## Zr5VAu2 in P-4m2
r²SCAN results
remark: not the ground state
formation energy: -0.33 eV/atom

## LaZr3N4 in Pm-3m
r²SCAN results
volume: 13.6 Å³/atom

## SC16 gallium monoarsenide
bond-order (force field) results
volume: 20.7 Å³/atom
measured: GaAs (F-43m): volume 22.59 Å³/atom (diffraction)

## Sr$_{3}$SSe$_{2}$ in P$\bar{3}$m1
GGA-PBEsol results
highest zone-centre vibration of the computed cell: 230.9 cm⁻¹

## titanium(III) nitride (TiN) in P6$_{3}$/mmc
r²SCAN results
volume: 11.2 Å³/atom
measured: TiN (Fm-3m): volume 9.51 Å³/atom (diffraction)

## wurtzite indium monophosphide in P6$_{3}$mc, (10$\bar{1}$0) biaxial strain, ε = -4.5%
r²SCAN0 results
theoretical smallest direct gap: 2.184 eV
measured: InP (P63mc): band gap 1.42 eV (nanostructure, 300 K, photoluminescence)

## TaNbCS2 in C2/m
r²SCAN results
density of states within about 0.2 eV of the Fermi level: 0.272 states/eV per atom

## WSn$_{2}$S$_{5}$Te in P3m1
rVV10 results
density of states within about 0.2 eV of the Fermi level: 0.235 states/eV per atom

## discandium carbide (Sc$_{2}$C) in R$\bar{3}$m, in the Y$_{2}$C lattice
GGA-PBEsol results
density of states within about 0.2 eV of the Fermi level: 1.265 states/eV per atom
mean Fermi velocity: 1.913 10⁵ m/s

## Ba$_{2}$ScAgO$_{4}$ in P4/mmm
GGA-PBEsol results
volume: 17.5 Å³/atom

## Zr$_{3}$Zn in Pmmm
HISS results
remark: without LO-TO splitting
highest zone-center phonon frequency: 196 cm-1

## PbSiGe4 in Cc
LDA results
remark: doubtful: it includes the strain energy of another functional's geometry
energy of mixing from PbGe2 and SiGe2 in the Imm2 structure: 13.66 meV/atom

## CdAg$_{2}$TiS$_{4}$ in I$\bar{4}$
GGA-PBEsol results
elastic Debye temperature: 190.7 K

## CsMgH$_{2}$F in P4/mmm
GGA-PBEsol results
elastic constant C13: 30.00 GPa
elastic constant C33: 92.82 GPa
elastic constant C44: 45.06 GPa
Poisson's ratio (Hill average): 0.197
longitudinal speed of sound in a polycrystal: 4.702 km/s
transverse speed of sound in a polycrystal: 2.890 km/s

## SnGe3STe3 in Pm
optB88-vdW results
lowest optical phonon at the zone centre (negative if imaginary): 50.93 cm⁻¹

## NiCu$_{4}$ in I4/m, (001) biaxial strain, ε = +1.2%
EAM (force field) results
remark: without LO-TO splitting
highest zone-center phonon frequency: 237 cm-1